Compound  Symmetry  Case  Functional  Remark  Result  experimental value
CoFe  R-3m  -  EAM (force field)  -  V/N 11.3 Å3/atom  CoFe (Pm-3m): volume 11.66 Å³/atom (diffraction)
Pb5C4Ge  R3m  -  rev-vdW-DF2  -  DOS within ~0.2 eV of E$_{F}$ 0.201 states/eV per atom  -
ZnSnN$_{2}$  R3m  (0001)-plane biaxial strain: +2%  r2SCAN  -  V/N 14.0 Å3/atom  -
VMo$_{2}$S$_{3}$Se$_{3}$  P3m1  -  optB88-vdW  -  net magnetization 0.09 Bohr magnetons per atom  -
CaSnCl4  P4/nmm  -  HSE06@PBE  -  calculated smallest direct gap 4.153 eV  -
AlB$_{5}$N$_{5}$P  P3m1  -  r2SCAN+D3(BJ)  -  V/N 10.2 Å3/atom  -
PbSi$_{3}$Ge$_{4}$  Amm2  -  PBEsol  doubtful: it includes the strain energy of another functional's geometry  E$_{f}$ 0.16 eV/atom  -
LaRu3SiSb  P-6m2  +0.8% uniaxial strain along [1-100]  PBE  -  DOS within ~0.2 eV of E$_{F}$ 0.844 states/eV per atom  -